(001)-oriented GaNbO₄ surface (#12), d_slab = 6.3 Å / HSE06@PBE / theoretical lowest direct bandgap 5.851 eV
(010)-oriented ZrGeO₄ surface (#65), d_slab = 6.7 Å / PBE / theoretical lowest direct bandgap 1.804 eV
(112̄0)-oriented SrMg₂N₂ surface (#164), d_slab = 7.3 Å / HSE06 / theoretical lowest direct bandgap 1.491 eV
MgZnO2 (P4/mmm), (110) surface, 4.2 Å film / HSE06@PBE / theoretical lowest direct bandgap 4.190 eV [measured: MgZnO2 (alloy, P63mc): band gap = 4.5 eV (film)]
ScInN₂ (#123) / HSE06 / theoretical lowest direct bandgap 2.076 eV
(010)-oriented monoclinic ZrO₂ surface, d_slab = 7.9 Å / PBE / theoretical lowest direct bandgap 2.035 eV [measured: bulk ZrO2 (monoclinic, P21/c): smallest direct gap = 5.3 eV (electron energy loss spectroscopy)]
(112̄0)-oriented MgZnSSe surface (#156), d_slab = 12.1 Å / LDA / theoretical lowest direct bandgap 2.113 eV
(112̄0)-oriented AlBN₂ surface (#160), d_slab = 5.7 Å / HSE03 / theoretical lowest direct bandgap 3.466 eV
Cd₂MgSe₃ (#119) / HSE06@PBE / theoretical lowest direct bandgap 2.023 eV
(100)-oriented α-cristobalite-like CO₂ surface, d_slab = 9.9 Å / r2SCAN / theoretical lowest direct bandgap 5.459 eV
(100)-oriented SiO₂ surface (#33), d_slab = 5.1 Å / PBE / theoretical lowest direct bandgap 5.500 eV [measured: bulk SiO2 (P42/mnm): optical gap = 8.75 eV (single crystal, 290 K, optical absorption threshold)]
wurtzite GaN (P63mc) / PBE0@PBE / theoretical lowest direct bandgap 3.871 eV [measured: band gap = 3.39 eV (2H, direct)]
CdHgBe₂S₄ (#156) / PBE+D3(BJ) / theoretical lowest direct bandgap 0.943 eV
In2GaSb3 (Imm2) / r2SCAN (remark: doubtful: the gap is so narrow that the bands may be crossed or inverted) / theoretical lowest direct bandgap 0.046 eV
(001)-oriented MgSnO₃ surface (#12), d_slab = 12.0 Å / PBEsol / theoretical lowest direct bandgap 2.153 eV
(110)-oriented GaAs surface, d_slab = 4.1 Å / revPBE+D3 / theoretical lowest direct bandgap 1.924 eV [measured: bulk GaAs (zincblende, F-43m): band gap = 1.4 eV]
hexagonal diamond Si (P63/mmc) / HSEsol / theoretical lowest direct bandgap 1.672 eV [measured: Si (Fd-3m): smallest direct gap = 3.34 eV (at zone centre)]
(100)-oriented SiHfO₄ surface (#125), d_slab = 10.1 Å / HSE06@PBE / theoretical lowest direct bandgap 6.005 eV
(100)-oriented BaFe₂PAs surface (#107), d_slab = 3.8 Å / revPBE (remark: doubtful: the gap is so narrow that the bands may be crossed or inverted) / theoretical lowest direct bandgap 0.084 eV
In2GaAs3 (P3m1) / HSE06+D3(BJ) / theoretical lowest direct bandgap 0.413 eV
TeO2 (P212121), (010) surface, 4.9 Å film / HSE06@PBE / theoretical lowest direct bandgap 4.511 eV [measured: bulk TeO2 (alpha-TeO2 (paratellurite), P41212): smallest direct gap = 3.79 eV (powder, diffuse reflectance spectroscopy)]
TaNO (C2/m), (110) surface, 11.1 Å film / PBEsol / theoretical lowest direct bandgap 2.214 eV [measured: bulk TaNO (C2/m): smallest direct gap = 2.59 eV (powder, optical)]
(001)-oriented SnZnSi₂O₆ surface (#15), d_slab = 5.1 Å / PBE0@PBE / theoretical lowest direct bandgap 6.005 eV
(112̄0)-oriented TiSiC₂ surface (#156), d_slab = 6.4 Å / r2SCAN / theoretical lowest direct bandgap 1.103 eV
(101̄0)-oriented Mg₂SnS₃ surface (#164), d_slab = 6.6 Å / HSE06@PBE / theoretical lowest direct bandgap 3.070 eV
α-quartz GeO2 (P3121), (0001) surface, 13.4 Å film / HSE06@PBE / theoretical lowest direct bandgap 5.188 eV [measured: bulk GeO2 (hexagonal, quartz type, P3121): band gap = 6.6 eV]
w-BN (P63mc), (11-20) surface, 6.4 Å film / HSE06@PBE / theoretical lowest direct bandgap 5.522 eV [measured: BN (hexagonal (layered), P63/mmc): smallest direct gap = 6.42 eV (film, 300 K, photocurrent excitation spectroscopy)]
(112̄0)-oriented Pb₃CdS₄ surface (#166), d_slab = 8.2 Å / HSE06 / theoretical lowest direct bandgap 2.268 eV
(001)-oriented perovskite NaMgF₃ surface (#62), d_slab = 5.3 Å / HSE06@PBE / theoretical lowest direct bandgap 7.848 eV
AlCl₃ (#12), nanosheet, 2 layers thick / PBE+D3 / theoretical lowest direct bandgap 5.374 eV
hexagonal Na3Sb (P63/mmc), (0001) surface, 14.2 Å film / HSE06 / theoretical lowest direct bandgap 1.130 eV [measured: bulk Na3Sb (α, P63/mmc): band gap = 1.1 eV]
(110)-oriented SnSiC₂ surface (#122), d_slab = 10.1 Å / HSE06@PBE / theoretical lowest direct bandgap 1.361 eV